Simulation summary

Crystal	Symmetry	System	Method	Remark	Result	measured
GeSiO₄	P2₁	neutral missing O atom (site 3 of 4), pure-element reservoirs, 24-atom supercell	DFT-PBEsol	doubtful	formation energy 5.07 eV	-
CoAgCu₃	Imm2	(010) surface, 7.2 Å thin film	revPBE	-	density of states within about 0.2 eV of the Fermi level 0.830 states/eV per atom; spin polarisation near the Fermi level -66.40 %; largest spin moment on one atom 1.856 μB	-
MgCd₂Zn₂S₅	Cm	-	HSE06@PBE	-	computed widest gap near the Fermi level 2.674 eV; computed gap between filled and empty levels 2.674 eV	-
tetragonal LaOBiS₂	-	atomically thin sheet, 1L	PBE+D3(BJ)	-	electron affinity 4.25 eV	-
bcc Fe	Im-3m	-	DFT-PBE	-	density of states within about 0.4 eV of the Fermi level 0.933 states/eV per atom; spin polarisation near the Fermi level 30.02 %; largest spin moment on one atom 2.097 μB	ordered moment = 2.2 μB (for Fe, neutron scattering)
In₄Al₂As₃Sb₃	P1	neutral missing As atom (site 2 of 3), 24 atoms per supercell	DFT-HSE06	doubtful	net spin moment of the cell 0.500 μB; largest spin moment on one atom 0.039 μB	-
ZrTi3N4Cl4	Cmm2	sheet, 2 layers	PBE+D3(BJ)	doubtful	electron affinity 6.05 eV	-
Zn2SeTe	P3m1	(11-20) surface, 6.2 Å film	HSEsol	-	ionization potential 6.22 eV	-